1. ScSb in P6_3/mmc, pressurized to 0.5 GPa: HSE06 volume per atom 26 Å3/atom [expt.: ScSb (Fm-3m) at ambient pressure: volume = 24.87 Å³/atom (diffraction)]
2. BaSrLaCa3 in I4/mmm: r²SCAN+SOC volume per atom 47 Å3/atom
3. reidite (ZrSiO4) in I41/a, at 10 GPa: LAK volume per atom 10 Å3/atom [expt.: ZrSiO4 (I41/a) at ambient pressure: volume = 10.09 Å³/atom (diffraction)]
4. ordered MgHfAs0.5P1.5 in Pm, pressurized to 3 GPa: PBEsol volume per atom 18 Å3/atom
5. Li2ZnI4 in Cmmm: optB88-vdW volume per atom 30 Å3/atom [expt.: Li2ZnI4 (Pnma): volume = 31.79 Å³/atom (diffraction)]
6. VPt2 in I4/mmm: r²SCAN+SOC volume per atom 15 Å3/atom [expt.: VPt2 (Immm): volume = 14.39 Å³/atom (diffraction)]
7. ordered Ti0.75Zr0.25 in P-6m2: r²SCAN volume per atom 19 Å3/atom
8. O3-LiMoO2: revTPSS volume per atom 9 Å3/atom
9. ordered Mg0.75Zn0.25O in P-6m2, ε_biax = +0.75% in the (0001) plane: PBEsol volume per atom 11 Å3/atom
10. CaRhSi in P4/nmm: LDA volume per atom 19 Å3/atom
11. BiSb3STe5 in Pm, uniaxial strain ∥ [001]: +2.4%: rVV10 volume per atom 34 Å3/atom
12. TiAl7 in P2/m: EAM (force field) volume per atom 17 Å3/atom
13. MgRuPb2O6 in C2/m: PBEsol volume per atom 12 Å3/atom
14. YZn2Ga2 in I4/mmm: HSE06 volume per atom 18 Å3/atom
15. In3YSb2Se6 in Cm: LDA volume per atom 27 Å3/atom
16. BaAg2SnS2Se2 in C2, ε_biax = -1% in the (001) plane: HSE06 volume per atom 27 Å3/atom
17. YScZr in P3m1: LDA volume per atom 24 Å3/atom
18. Sn5Si2C in P3m1: SevenNet-0 (machine-learned potential) (remark: doubtful: it relaxed to a cell whose proportions differ from the given one's by over 8%) volume per atom 26 Å3/atom
19. TiRu2RhAl2 in P2/m: HISS volume per atom 13 Å3/atom
20. YRhPtZn in F-43m: SevenNet-0 (machine-learned potential) volume per atom 18 Å3/atom
21. NaLiSe in F-43m: PET-OMAD-S+D3(BJ) (machine-learned potential) volume per atom 21 Å3/atom
22. CuPt-ordered GaAs0.5Sb0.5, ε_biax = +3% in the (0001) plane: PBEsol volume per atom 27 Å3/atom
23. diamond (C), ε_biax = -3% in the (110) plane: PBEsol volume per atom 5 Å3/atom [expt.: unstrained C (Fd-3m): volume = 5.67 Å³/atom (313 K, diffraction)]
24. RbPtH2 in Cmcm: r²SCAN+D3(BJ) volume per atom 19 Å3/atom
25. Cd2HgMgS4 in Pmm2: PBEsol volume per atom 24 Å3/atom
26. W2MoRu in Fm-3m: HSE06 volume per atom 15 Å3/atom
27. SrNiZn2 in R3m: PET-OMat-S (machine-learned potential) volume per atom 21 Å3/atom
28. Ta3Mo5 in C2: HSE06 volume per atom 16 Å3/atom
29. BaSr2Ga4O9 in R32: PBEsol volume per atom 12 Å3/atom
30. MgAu2SnSSe3 in Cm: r²SCAN volume per atom 26 Å3/atom
31. ordered NaSe0.75S0.25 in P3m1: HSE06 volume per atom 25 Å3/atom
32. Ca2ZnNi2 in Immm, ε_biax = +1.6% in the (100) plane: PBEsol volume per atom 19 Å3/atom